formula & space group & case & theory & theoretical direct band gap [eV] & observed \\
\hline
CoAsO₄ & C2/m & -1.2% biaxial strain in the (100) plane & r²SCAN+D3(BJ) & 2.134 & - \\
Ca₃PbS₄ & P4/mmm & at 4 GPa & LDA & 0.929 & - \\
Rb₂Au₂Se₃S & Amm2 & - & HLE17 & 1.459 & - \\
ilmenite-type MgGeO₃ & - & -3% uniaxial strain along [0001] & r²SCAN0 & 7.176 & unstrained MgGeO3 (Pbca): optical gap = 5.68 eV (polycrystal, 295 K, diffuse reflectance) \\
LiLaTe₂ & R3̄m & - & DD-RSH-CAM & 2.773 & - \\
CdGa₄P₄Se & R3m & - & DD-r²SCANH & 2.301 & - \\
SrGa₂O₄ & C2 & on the lattice of SrAl2O4 & HSE06 & 4.923 & - \\
BNbO₄ & F4̄3m & - & BEEF-vdW & 4.568 & - \\
BaAl₂B₂O₇ & R32 & - & DD-PBE0 & 6.040 & optical gap = 6.19 eV \\
TiSi₃C₄ & P3m1 & - & HISS & 2.507 & - \\
Mg₂Zn₅S₇ & R3m & on the lattice of Mg2Cd5S7 & mTASK & 3.531 & - \\
ordered Ge₀.₇₅Si₀.₂₅ & R3m & +1% biaxial strain in the (0001) plane & GLLB-SC & 0.475 & - \\